DFT results

Hf₂ZrBa₃O₉ [#164]; SevenNet-0+D3(BJ) (machine-learned potential); average volume per atom: 14.8 Å³ per atom
rock-salt silver chloride [#225], -0.5% biaxial strain in the (001) plane; DFT-LDA; directionally averaged hole effective mass (harmonic mean): 0.589 mₑ; energy difference ΔE with respect to the unstrained lattice: 0.336 meV per atom; half-trace of the in-plane stress tensor (compression negative): -0.512 GPa
Mn2Sb [P4/nmm], spins ferromagnetic; WC; magnetic moment per atom: 1.64 μB/atom [measured: Mn2Sb (P4/nmm): saturation moment per atom = 0.624 μB]
Co₃Ti₂YSi₃ [#38]; GGA-PBE; cell length a: 3.816 Å; cell length b: 10.95 Å; c lattice constant: 6.109 Å
1T-hafnium diselenide [#164], -1% uniaxial strain along [11-20]; PET-OMat-S+D3(BJ) (machine-learned potential); lowest zone-center optical phonon frequency (negative if imaginary): 86.76 cm⁻¹
WSSe [#156], +0.75% uniaxial strain along [11-20]; GFN1-xTB (tight binding); directionally averaged hole effective mass (harmonic mean): 0.810 mₑ; energy difference ΔE with respect to the unstrained lattice: 0.570 meV per atom; uniaxial normal stress (compression negative): 1.357 GPa
PtCoBaAs₂ [#119]; GGA-PBEsol (remark: not the ground state); average volume per atom: 20.5 Å³ per atom
TaVO5 [Pm]; DFT-LDA; cell length a: 3.740 Å; cell length b: 3.604 Å; c lattice constant: 6.292 Å; ρ: 6.209 g/cm³; average nearest-neighbour interatomic distance: 1.814 Å; conventional unit cell angle β: 100.5 degrees
w-aluminum nitride, -2.4% biaxial strain in the (0001) plane; PBEsol+D3(BJ); energy difference ΔE with respect to the unstrained lattice: 18.19 meV per atom; half-trace of the in-plane stress tensor (compression negative): -12.17 GPa
KHF2 [I4/mcm], -0.75% uniaxial strain along [100]; DFT-LDA; average volume per atom: 12.1 Å³ per atom [measured: unstrained KHF2 (I4/mcm): volume = 13.68 Å³/atom (diffraction)]
ZrHfCN [#10]; MACE-MPA-0 (machine-learned potential); average volume per atom: 12.3 Å³ per atom
wurtzite indium antimonide [#186], +0.75% uniaxial strain along [1-100]; PET-OMAD-S (machine-learned potential); lowest zone-center optical phonon frequency (negative if imaginary): 33.07 cm⁻¹
ZnNa₂GeO₄ [#20]; PBE+D3; calculated smallest direct gap: 2.795 eV
Ni₃Co₃Mo₂ [#47]; PW91; DOS at the Fermi level: 1.184 states/eV per atom
GaInO₃ [#8], +1.6% uniaxial strain along [001]; GGA-PBEsol; calculated smallest direct gap: 1.188 eV [measured: unstrained GaInO3 (β-Ga2O3 type, C2/m): band gap = 3.3 eV (approximate)]
cubic gallium antimonide; r2SCAN+rVV10; bulk modulus K: 54 GPa [measured: bulk modulus = 57.92 GPa]
1T-niobium ditelluride [#164], +3% biaxial strain in the (0001) plane, other dimensions held; PBE+D3(BJ); D(E) averaged from about 0.2 eV below to about 0.2 eV above E_F: 0.694 states/eV per atom; mean Fermi velocity ⟨v_F⟩: 4.165 10⁵ m/s; energy difference ΔE with respect to the unstrained lattice: 19.34 meV per atom; half-trace of the in-plane stress tensor (compression negative): 3.796 GPa
AlAg [#187], +0.8% uniaxial strain along [0001]; SevenNet-0 (machine-learned potential) (remark: without LO-TO splitting); maximum zone-center phonon frequency (no LO-TO splitting): 240 cm⁻¹
SnSb₂O₆ [#146], +1% uniaxial strain along [11-20]; MACE-MPA-0+D3(BJ) (machine-learned potential); average volume per atom: 15.0 Å³ per atom
silver chromium disulfide [#160], -3% biaxial strain in the (0001) plane; GGA-PBEsol; average volume per atom: 16.8 Å³ per atom [measured: unstrained AgCrS2 (R3m): volume = 17.93 Å³/atom (4 K, diffraction)]
Sc2AlGaN4 [P3m1], -2.4% uniaxial strain along [1-100]; GGA-PBEsol; average volume per atom: 12.4 Å³ per atom
Ga2PAs [Cm]; DFT-LDA; calculated E_gap: 0.66 eV [measured: Ga2PAs (alloy, F-43m): band gap = 2.0 eV (300 K)]
ordered Sn₀.₅Si₀.₅C [#25]; DFT-LDA; average volume per atom: 14.7 Å³ per atom
wurtzite beryllium selenide; GFN1-xTB (tight binding); second-order elastic constant C44: 58.88 GPa
ZnCd₂Te₃ [#44], -0.75% uniaxial strain along [001]; GGA-PBEsol; calculated E_gap: 0.78 eV
In2SbAs [P-4m2], P-4m2 order with 33% unlike pairs; GGA-PBE; cell length a: 4.538 Å; c lattice constant: 12.80 Å; ρ: 5.370 g/cm³; average nearest-neighbour interatomic distance: 2.762 Å
anatase-type zirconium dioxide [#141], -1.5% uniaxial strain along [001]; GGA-PBEsol; average transverse strain: 0.485 %
CsSrF3 [Pm-3m], on the lattice of CsHgF3; GGA-PBE; static dielectric constant κ: 21.0
YbPd2Pb2 [I4/mmm], at 3 GPa; r²SCAN; D(E) averaged from about 0.2 eV below to about 0.2 eV above E_F: 0.412 states/eV per atom
Tl₂Sc₃La₃C₂ [#115], +3% biaxial strain in the (001) plane; GGA-PBEsol; lattice strain perpendicular to the (001) planes: -1.561 %
NiFe₃P₄ [#6], -1.5% uniaxial strain along [100]; revTPSS; D(E) averaged from about 0.2 eV below to about 0.2 eV above E_F: 0.326 states/eV per atom; energy difference ΔE with respect to the unstrained lattice: 3.159 meV per atom; uniaxial normal stress (compression negative): -6.069 GPa
GaSc₂N₃ [#164], +0.5% biaxial strain in the (0001) plane; PET-OMAD-S (machine-learned potential); energy difference ΔE with respect to the unstrained lattice: 0.757 meV per atom; half-trace of the in-plane stress tensor (compression negative): 2.286 GPa